Calculations on Sr<sub>2</sub>Ga<sub>2</sub>O<sub>5</sub> in #61 with an estimate of Ce³⁺'s light (PBEsol ΔSCF and a learned potential's force constants) yield an estimated Stokes shift of Ce³⁺ of 0.28 eV and an estimated width of each of Ce³⁺'s two emission bands at 300 K of 214 meV.